Formula  Symmetry  Case  Functional  Remark  Result  experimental value
rock-salt SrS  #225  at 2 GPa  HSE06@PBE  -  computed electronic band gap 3.4 eV  SrS (face-centred cubic, Fm-3m) at ambient pressure: band gap 4.3 eV
Ti2CGe MAX phase  P63/mmc  -  DFT (LDA)  -  mean atomic volume 13 Å^3/atom  -
Li8SeO3  Pm-3m  -  PET-OMAD-S+D3(BJ) (machine-learned potential)  -  mean atomic volume 10 Å^3/atom  -
ScGe  #63  -  PET-MAD-S 1.6 (machine-learned potential)  -  mean atomic volume 19 Å^3/atom  -
K4H3Br  #221  -  DFT-PBE  doubtful  hole effective mass (harmonic mean over directions) 4.996 m₀  -
α′-Ag3In  #221  -1% biaxial strain in the (001) plane  DFT-PBEsol  doubtful: the k-mesh, or the interpolation on it, may be too coarse  intrinsic resistivity at 300 K 5 μΩ-cm  -
TlInS2-III  -  -  DFT (LDA)  -  mean atomic volume 23 Å^3/atom  volume 23.63 Å³/atom (diffraction)
Zr2RuC  P63/mmc  -  PET-MAD-S 1.6 (machine-learned potential)  -  wavenumber of the lowest-lying optical phonon at the Brillouin zone centre (negative if imaginary) 56.81 cm^-1  -
CdSb2O6  #162  -  LDA (VWN)  -  computed direct gap Eg,dir 1.800 eV  -
calcite CaCO3  R-3c  at 5 GPa  HSE06@PBE  -  computed direct gap Eg,dir 7.438 eV  -
RuVN2  #187  -  DFT-PBEsol  -  volumetric mass density 8.296 g/cm³; average nearest-neighbor distance 2.051 angstrom; unit cell dimension a 2.767 angstrom; unit-cell edge length c 5.435 angstrom; average distance from the Ru site to its 6 nearest neighbors 2.198 angstrom  -
β-SiC  -  +2.4% uniaxial strain along [110]  GFN1-xTB (tight binding)  -  computed electronic band gap 1.8 eV  unstrained SiC (β (cubic, diamond-type), F-43m): band gap 2.2 eV
Hf3ZrC4  #221  -  DFT-PBEsol  -  mean atomic volume 12 Å^3/atom  -
NaCl-type BaSe  -  at 1.5 GPa  GLLB-SC  -  me* 0.41 m₀  -
elpasolite Cs2AgBiCl6  -  -  DFT-PBEsol  -  formation energy from the elements -1.4 eV per atom  -
Mo2AsP  #187  -  DFT-PBE  -  mean atomic volume 15 Å^3/atom  -